DFT results

1. TlRbK2I4 (space group P2/m, No. 10): PBEsol formation energy per atom -1.41 eV/atom
2. Mo2LaSi2N (space group I4/mmm, No. 139): PBEsol formation energy per atom -0.64 eV/atom
3. YCaNO (space group P4/mmm, No. 123): LDA (remark: doubtful: it includes the strain energy of another functional's geometry) formation energy per atom -2.64 eV/atom
4. ZnPb3SeTe3 (space group Pm, No. 6): BEEF-vdW formation energy per atom -0.38 eV/atom
5. ordered In0.75Ga0.25As (space group P-4m2, No. 115): PBEsol formation energy per atom -0.21 eV/atom
6. ordered Ba2ZnSb1.5P0.5 (space group Cm, No. 8): LDA (remark: doubtful: it includes the strain energy of another functional's geometry) formation energy per atom -0.88 eV/atom
7. ScNi (space group Cmcm, No. 63): BEEF-vdW formation energy per atom -0.50 eV/atom; vs measured: ScNi (Pm-3m): formation enthalpy -89.3 kJ/mol (give or take 0.024, by direct synthesis calorimetry)
8. WRu2Cu (space group Fm-3m): r2SCAN formation energy per atom 0.06 eV/atom
9. ordered Sn0.5Ge0.5As (space group Cm, No. 8): rVV10 formation energy per atom -0.03 eV/atom
10. Al2PdSe4 (space group P-42m, No. 111): PET-OMAD-S (machine-learned potential) formation energy per atom -0.53 eV/atom
11. TiPb2Se2S2 (space group Fmm2, No. 42): HSE06 formation energy per atom -0.85 eV/atom
12. Ni2TaAs2 (space group P-3m1, No. 164): PBEsol formation energy per atom -0.32 eV/atom
13. Nb3Ta4 (space group R-3m, No. 166): LDA formation energy per atom 0.00 eV/atom
14. AlGaInP3 (space group P63mc, No. 186): r2SCAN+D4 (remark: doubtful: it includes the strain energy of another functional's geometry) formation energy per atom -0.50 eV/atom
15. BaHfN2 (space group P4/nmm): PBEsol formation energy per atom -1.44 eV/atom
16. Lu2TeH4 (space group R-3m): mBEEF (remark: doubtful: the cell isn't fully relaxed) formation energy per atom -0.75 eV/atom
17. Hf2MnPd (space group Fm-3m): HSE06 formation energy per atom -0.02 eV/atom
18. Al3Co2 (space group I4/mmm, No. 139): RPA@PBEsol (remark: doubtful: it includes the strain energy of another functional's geometry) formation energy per atom -0.41 eV/atom
19. SnCd4SeTe4 (space group R3m): PET-OMAD-S+D3(BJ) (machine-learned potential) formation energy per atom -0.22 eV/atom
20. SnHgAg2Te4 (space group I-42m, No. 121): r2SCAN+rVV10 formation energy per atom -0.14 eV/atom
21. NbNaS2 (space group P-6m2, No. 187): MACE-MPA-0+D3(BJ) (machine-learned potential) formation energy per atom -1.38 eV/atom
22. Ca2SeF2 (space group I4/mmm): PBEsol formation energy per atom -3.13 eV/atom
23. BaCaF4 (space group Cmcm): r2SCAN+D3(BJ) (remark: doubtful: it includes the strain energy of another functional's geometry) formation energy per atom -4.12 eV/atom
24. barium zincate (BaZnO2) (space group R-3m, No. 166): r2SCAN formation energy per atom -2.13 eV/atom
25. Cs2RbK3At6 (space group Cm): HSE06 formation energy per atom -1.75 eV/atom
26. ZrSc2Mg (space group P4/mmm, No. 123): r2SCAN+SOC (remark: doubtful: it includes the strain energy of another functional's geometry) formation energy per atom -0.05 eV/atom
27. Mg4PbTe3Se2 (space group C2/m, No. 12): HSE06 formation energy per atom -0.97 eV/atom
28. MoNi2P2 (space group P-3m1): HSE06 formation energy per atom -0.48 eV/atom
29. La2Mn2O3Se2 (space group I4/mmm): HSE06 formation energy per atom -2.49 eV/atom
30. TaAuF6 (space group P42/mcm, No. 132): mBEEF formation energy per atom -2.63 eV/atom
31. In2Sc3Y2N7 (space group R3m, No. 160): HSE06 formation energy per atom -1.30 eV/atom
32. Pd3S2 (space group R32, No. 155): MACE-MPA-0 (machine-learned potential) formation energy per atom -0.17 eV/atom